According to HSE06, gallium sesquiselenide (Ga2Se3) (#160) has a calculated electronic band gap of 1.68 eV. In experiments on Ga2Se3 (β, Cc), the band gap is 1.98 eV (300 K, electrical).
According to r2SCAN, Au5 Cd1 (#65) has a calculated electronic band gap of 0.00 eV.
According to r²SCAN+rVV10, Al1 C1 O1 Y1 (#166) has a calculated electronic band gap of 0.81 eV.
According to HSE06, Cl4 O2 Rb1 Re1 (#1) has a calculated electronic band gap of 2.40 eV.
At the G0W0 with spin-orbit coupling level, Cs2 I4 K1 Rb1 (#166) shows a calculated electronic band gap of 6.15 eV.
At the HSE06 level, Ho1 Na1 O6 Ti2 (#31) (remark: 4f levels left out) shows a calculated electronic band gap of 4.08 eV.
According to HSE06, Al1 Sb1 Se1 Zn1 (#25) has a calculated electronic band gap of 0.78 eV.
At the HSE06 level, Cu2 Ga1 K1 S3 (#40) shows a calculated electronic band gap of 1.21 eV.
At the HSE06 level, Ga1 P1 S4 Zn4 (#82) shows a calculated electronic band gap of 2.80 eV.
At the r²SCAN+rVV10 level, Cl1 Hf1 In1 S3 (#51) shows a calculated electronic band gap of 1.61 eV.
According to r2SCAN, As2 Cd2 Cs1 (#139) has a calculated electronic band gap of 0.00 eV.
According to r2SCAN, sodium bismuth tetrafluoride (NaBiF4) (#166) has a calculated electronic band gap of 5.05 eV.
According to r²SCAN+rVV10, RbAsO2 (Pbcm) has a calculated electronic band gap of 4.22 eV.
According to HSE06, Mn1 Na1 Sb1 (#63) has a calculated electronic band gap of 1.11 eV.
According to G0W0 with spin-orbit coupling, In2TiF6 (Fm-3m) has a calculated electronic band gap of 5.69 eV.
At the r2SCAN level, BaH(BH4) (R3m) shows a calculated electronic band gap of 3.97 eV.
According to DD-r²SCANH with spin-orbit coupling, As2 H1 Na5 (#99) has a calculated electronic band gap of 1.45 eV.
According to HSE06, Lu2 N6 Re1 Ta1 (#7) has a calculated electronic band gap of 1.69 eV.
According to HSE06, HfOS (R-3m) has a calculated electronic band gap of 3.40 eV.
According to HSE06, caesium aluminium molybdate (CsAlMo2O8) (#164) has a calculated electronic band gap of 5.42 eV.
According to r²SCAN+rVV10, disodium dimolybdate (Na2Mo2O7) (#64) has a calculated electronic band gap of 3.52 eV.
According to r2SCAN, Lu2OsPt (Fm-3m) has a calculated electronic band gap of 0.00 eV.
According to r2SCAN, M'-yttrium orthotantalate has a calculated electronic band gap of 4.57 eV. Experimentally, it has an optical gap of 5.1 eV (at an unstated temperature, from absorption and luminescence, on a powder).
According to r2SCAN, Al1 O3 Rh1 (#194) has a calculated electronic band gap of 2.23 eV.